Q: What does r2SCAN, of the electrons alone, at long wavelengths give for CsTaB2O6 [Pmn21]?
A: The birefringence is 0.022 and the optical refractive index is 1.792.

Task: estimate the r2SCANh, of the electrons alone, at long wavelengths result for La₂InN₃ [C2/c].
Answer: birefringence 0.201 and optical refractive index 2.698

Task: estimate the r2SCANh, of the electrons alone, at long wavelengths result for MgWO4 [C2/m].
Answer: birefringence 0.019 and optical refractive index 1.727
In experiments on MgWO4 (P2/c), the refractive index is 1.988 (at 633 nm, least principal value, prism coupler).

Q: What does r2SCAN, of the electrons alone, at long wavelengths give for anorpiment (As₂S₃) [P-1]?
A: The birefringence is 0.404 and the optical refractive index is 2.470.
Measurements on As2S3 (amorphous) find a refractive index of 2.4 (fiber glass). Measurements on As2S3 (orpiment, P21/c) find a size of the birefringence of 0.62 (at 589 nm).

Q: What does HSE06, of the electrons alone, at long wavelengths give for N-Nb2O5 [C2/m]?
A: The birefringence is 0.098 and the optical refractive index is 2.115.
When Nb2O5 (B, C2/c) is measured, the refractive index is 2.64 (at 632.8 nm).

Task: estimate the PBE0, of the electrons alone, at long wavelengths result for BaSr7Ga4Nb4O24 [P-43m].
Answer: birefringence 0.000 and optical refractive index 2.041

Task: estimate the r2SCANh, of the electrons alone, at long wavelengths result for TlLaO₂ [R-3m].
Answer: birefringence 0.094 and optical refractive index 2.365

Q: What does r2SCANh, of the electrons alone, at long wavelengths give for CsAlO₂ [Fd-3m]?
A: The birefringence is 0.000 and the optical refractive index is 1.734.

Task: estimate the r2SCANh, of the electrons alone, at long wavelengths result for AcPSe₃ [P2₁/m].
Answer: birefringence 0.279 and optical refractive index 2.700

Q: What does HSE06, on the structure from r2SCAN+U, of the electrons alone, at long wavelengths give for Ba₃NiO₄ [R-3]?
A: The birefringence is 0.069 and the optical refractive index is 1.981.